Computed values

1. tetragonal Ta-Cr compound Ta3Cr (space group #123), biaxially strained by +2% in the (100) plane: PBEsol (remark: without LO-TO splitting) top optical phonon 250 cm⁻¹
2. La6Pb3O2 (space group I4/mmm): HSE06 (remark: without LO-TO splitting) top optical phonon 284 cm⁻¹
3. trigonal titanium aluminum oxide Ti6Al2O (space group #164): HSE06 (remark: without LO-TO splitting) top optical phonon 470 cm⁻¹
4. cubic boron arsenide (space group #216), under uniaxial strain of -1% in the [001] direction: r²SCAN (remark: without LO-TO splitting) top optical phonon 704 cm⁻¹ [observed: unstrained BAs (zinc blende, F-43m): highest zone-centre phonon 698 cm⁻¹ (single crystal, 294 K, Raman spectroscopy)]
5. rhombohedral magnesium cadmium sulfide MgCd4S5 (space group #160), biaxially strained by -3.6% in the (11-20) plane: PBEsol (remark: without LO-TO splitting) top optical phonon 379 cm⁻¹
6. hexagonal LuHBr2 (space group #194): PET-OMAD-S+D3(BJ) (machine-learned potential) (remark: without LO-TO splitting) top optical phonon 1195 cm⁻¹
7. orthorhombic Zn-Pt-In compound ZnPt2In (space group #63): PBEsol (remark: without LO-TO splitting) top optical phonon 199 cm⁻¹
8. RuNiCuAl2 (space group I4mm): PBEsol (remark: without LO-TO splitting) top optical phonon 333 cm⁻¹
9. 4H-tin(IV) sulfide (space group #186), +0.75% [1-100]/[11-20] shear strain: r2SCAN+D3(BJ) (remark: without LO-TO splitting) top optical phonon 363 cm⁻¹ [observed: unstrained SnS2 (P-3m1): highest zone-centre phonon 339 cm⁻¹ (single crystal, room-temperature far-infrared reflectivity)]
10. tetragonal Ta-Ag-Zn-In compound TaAgZnIn (space group #99), in the unit cell of ZrAgZnIn: HISS (remark: without LO-TO splitting) top optical phonon 177 cm⁻¹
11. YTi2N3 (space group P-3m1): HISS (remark: without LO-TO splitting) top optical phonon 596 cm⁻¹
12. orthorhombic Zn2CdS2Se (space group #21), biaxially strained by +0.5% in the (001) plane: Stillinger-Weber (force field) (remark: doubtful: it relaxed to a cell whose proportions differ from the given one's by over 8%; without LO-TO splitting) top optical phonon 383 cm⁻¹
13. V2MoO8 (space group Cmm2), -0.75% uniaxial strain along [010]: r²SCAN (remark: without LO-TO splitting) top optical phonon 1014 cm⁻¹
14. tetragonal Pt-Ni-Al compound PtNi2Al3 (space group #123): BEEF-vdW (remark: without LO-TO splitting) top optical phonon 348 cm⁻¹
15. rhombohedral Zn3Cd4S5Te2 (space group #160): Stillinger-Weber (force field) (remark: without LO-TO splitting) top optical phonon 431 cm⁻¹
16. rhombohedral YKSSe (space group #160): r²SCAN (remark: without LO-TO splitting) top optical phonon 258 cm⁻¹
17. rhombohedral Zn4CdS3Te2 (space group #160): HSE06 (remark: without LO-TO splitting) top optical phonon 331 cm⁻¹
18. RuAgO3 (space group Pmmm): MACE-MPA-0 (machine-learned potential) (remark: without LO-TO splitting) top optical phonon 682 cm⁻¹
19. orthorhombic beryllium mercury zinc telluride BeHg2ZnTe4 (space group #25): MACE-MPA-0 (machine-learned potential) (remark: without LO-TO splitting) top optical phonon 426 cm⁻¹
20. trigonal indium gallium aluminum antimonide InGa2Al3Sb6 (space group #156), P = 3 GPa: MACE-MPA-0 (machine-learned potential) (remark: without LO-TO splitting) top optical phonon 311 cm⁻¹
21. Ta2Mo5 (space group I4/mmm): r²SCAN (remark: without LO-TO splitting) top optical phonon 270 cm⁻¹
22. CsCl-type MgAu: EAM (force field) (remark: without LO-TO splitting) top optical phonon 255 cm⁻¹
23. orthorhombic PbSrSb2O4Cl2 (space group #38): HSE06 (remark: without LO-TO splitting) top optical phonon 606 cm⁻¹
24. rhombohedral Zr2Si3C4Ge (space group #160), P = 6 GPa: PET-OMat-S (machine-learned potential) (remark: without LO-TO splitting) top optical phonon 808 cm⁻¹
25. Ir3Si (space group I4/mcm): r²SCAN (remark: without LO-TO splitting) top optical phonon 436 cm⁻¹
26. Ra2LaPO6 (space group Fm-3m): PBEsol (remark: without LO-TO splitting) top optical phonon 726 cm⁻¹
27. rhombohedral In4Se3S (space group #160), P = 0.5 GPa: PET-MAD-S 1.6+D3(BJ) (machine-learned potential) (remark: without LO-TO splitting) top optical phonon 279 cm⁻¹
28. trigonal Cu-In-Sn-Bi compound CuIn2SnBi (space group #156): HISS (remark: without LO-TO splitting) top optical phonon 153 cm⁻¹
29. cubic Nb-Ru-Sn compound Nb6RuSn (space group #200): PBEsol (remark: without LO-TO splitting) top optical phonon 257 cm⁻¹
30. TaVCu6Zn4 (space group I4/mmm), at 5 GPa: PBEsol (remark: without LO-TO splitting) top optical phonon 296 cm⁻¹
31. tetragonal Ba-Ru-Sn compound BaRu2Sn2 (space group #139): PBEsol (remark: without LO-TO splitting) top optical phonon 240 cm⁻¹
32. VFe4Pd (space group F-43m): r²SCAN (remark: doubtful; without LO-TO splitting) top optical phonon 443 cm⁻¹